[r²SCAN] CdLi2SiS4 in I-4, [001] axis strained uniaxially by -2%: energy difference ΔE with respect to the unstrained lattice = 0.713 meV per atom, uniaxial stress (tension positive) = -0.511 GPa
[GGA-PBE] TiRh2Al in P4/mmm (remark: doubtful: the cell is unstable against strain in DFT): C11 = 289.8 GPa, C12 = 127.3 GPa, C13 = 157.9 GPa, C33 = 265.9 GPa, C44 = 92.81 GPa
[GGA-PBEsol] HgCaOS in P6_3mc, +0.8% (0001) biaxial strain: V/N = 19.6 Å³ per atom
[GGA-PBEsol] MoNb in Pm-3m, at the lattice parameters of TaNb: calculated band gap E_g = 0.00 eV
[GGA-PBE] alpha-trisilicon tetranitride in P31c, [11-20] axis strained uniaxially by -1.6%: unit-cell parameter a = 7.805 Å, length of lattice vector c = 5.678 Å, crystal density = 3.143 g/cm3, average nearest-neighbour interatomic distance = 1.735 Å, shortest Si–neighbor distance in the first coordination shell = 1.729 Å, maximum first-shell bond length around silicon = 1.760 Å [experiment: unstrained Si3N4 (α, P31c): a = 7.75, c = 5.62 Å, density 3.2 g/cm³ (300 K)]
[GGA-PBE] HfSiO4 (hafnium(IV) silicate) in F-43m (remark: without LO-TO splitting): top zone-centre optical mode = 1055 cm⁻¹ [experiment: HfSiO4 (I41/amd): highest zone-centre phonon 1022 cm⁻¹ (powder, Raman spectroscopy)]
[HSE06@PBE] WSSe in P-6m2: calculated smallest direct gap = 1.528 eV [experiment: WSSe (alloy, P63/mmc): optical gap 1.77 eV (1 layer, micro-photoluminescence peak)]
[B3LYP] TiSi3O8 in Cmmm: calculated band gap E_g = 3.90 eV
[GGA-PBEsol] 3C-carborundum: energy relative to the R3m phase = 0.89 meV per atom
[r²SCAN] BeCd2SSe2 in I-4m2: Debye temperature from elastic constants = 251.5 K
[PBE+D2] ScAlN2 in P4/mmm, -0.8% biaxial strain in the (100) plane: calculated smallest direct gap = 0.674 eV
[GGA-PBE] MoNbO5 in Amm2: density of states N(E) averaged over approximately E_F ± 0.2 eV = 0.262 states/eV per atom, spin polarization near E_F = 3.88 %, maximum atom-resolved spin moment = 0.305 μB
[PBE+D3(BJ)] VWS2Se2 in P-6m2, +2% axial strain along [1-100] at fixed cross-section: density of states N(E) averaged over approximately E_F ± 0.2 eV = 0.419 states/eV per atom, spin polarization near E_F = -47.54 %, maximum atom-resolved spin moment = 0.683 μB, energy difference ΔE with respect to the unstrained lattice = 4.189 meV per atom, uniaxial stress (tension positive) = 3.725 GPa
[PET-MAD-S 1.6 (machine-learned potential)] Hf3PbC2Ge2 in Cmm2: frequency of the lowest Γ-point optical mode (negative values denote imaginary frequencies) = 31.42 cm⁻¹
[PBE+D3(BJ)] InTe in P63/mmc, -3.6% biaxial strain in the (0001) plane, other dimensions held: frequency of the lowest Γ-point optical mode (negative values denote imaginary frequencies) = 21.12 cm⁻¹
[GGA-PBEsol] NaLiTe2 in P3m1: crystal density = 4.232 g/cm3, average nearest-neighbour interatomic distance = 2.956 Å, unit-cell parameter a = 4.760 Å, length of lattice vector c = 11.40 Å, mean first-shell distance at the Te site = 2.846 Å
[LAK] Ta5NbN3 in Cm, +1% biaxial strain in the (001) plane: density of states N(E) averaged over approximately E_F ± 0.2 eV = 0.321 states/eV per atom
[PBEsol+D3(BJ)] CuPt-ordered In2PAs in R3m: V/N = 25.9 Å³ per atom
[GGA-PBEsol] Ga6PAs2Sb3 in Pm, at the lattice parameters of In6PAs2Sb3: density of states N(E) averaged over approximately E_F ± 0.4 eV = 0.102 states/eV per atom, Hill-averaged shear modulus G_H = 24.97 GPa, Young's modulus (Voigt–Reuss–Hill average) = 51.64 GPa
[MACE-MPA-0 (machine-learned potential)] TiMo2Al in Fm-3m: frequency of the lowest Γ-point optical mode (negative values denote imaginary frequencies) = -75.28 cm⁻¹
[DFT-LDA] TiAl (titanium monoaluminide) in P-6m2, -1.6% (11-20) biaxial strain: calculated band gap E_g = 0.00 eV [experiment: unstrained TiAl (phase not stated): band gap 0 eV (metallic, no gap)]
[GGA-PBE] TaNbCSi in R3m: density of states N(E) averaged over approximately E_F ± 0.2 eV = 0.671 states/eV per atom, ⟨v_F⟩ = 4.984 10⁵ m/s
[GGA-PBEsol] B2 AgMg in Pm-3m: density of states N(E) averaged over approximately E_F ± 0.2 eV = 0.286 states/eV per atom, ⟨v_F⟩ = 12.87 10⁵ m/s, temperature of fusion (T_fus) = 1110 K [experiment: melting point 1093 K]
[PW91] HT-clinoenstatite magnesium metasilicate, -3% (001) biaxial strain: energy difference ΔE with respect to the unstrained lattice = 12.69 meV per atom, mean in-plane normal stress in the tension-positive convention = -5.524 GPa
[GGA-PBEsol] SnAl6 in C2/m: E_form = 0.07 eV/atom
[PW91] Ni2GeSi in P21/m, at 5 GPa: density of states N(E) averaged over approximately E_F ± 0.2 eV = 0.305 states/eV per atom
[GGA-PBEsol] SnHfSr2O6 in P4/m, +2% (001) biaxial strain: energy difference ΔE with respect to the unstrained lattice = 9.352 meV per atom, mean in-plane normal stress in the tension-positive convention = 5.633 GPa
[AM05] ordered Cd0.5Zn0.5O in R-3m (remark: doubtful): density of states N(E) averaged over approximately E_F ± 0.2 eV = 0.014 states/eV per atom
[AM05] MoTaC2 in P4/mmm, [110] axis strained uniaxially by +1%: density of states N(E) averaged over approximately E_F ± 0.2 eV = 0.446 states/eV per atom, energy difference ΔE with respect to the unstrained lattice = 2.246 meV per atom, uniaxial stress (tension positive) = 6.957 GPa
[GGA-PBEsol] BaBiO2Br in I4mm, -2% uniaxial strain along [110]: unit-cell parameter a = 4.025 Å, length of lattice vector c = 13.61 Å, crystal density = 6.905 g/cm3, average nearest-neighbour interatomic distance = 2.534 Å, shortest Bi–neighbor distance in the first coordination shell = 2.235 Å, maximum first-shell bond length around bismuth = 2.235 Å
[r²SCAN] CoCu in Cm (remark: doubtful: it includes the strain energy of another functional's geometry): E_form = 0.12 eV/atom
[HSE] Ge2ScSbTe5 in Cm: calculated band gap E_g = 0.52 eV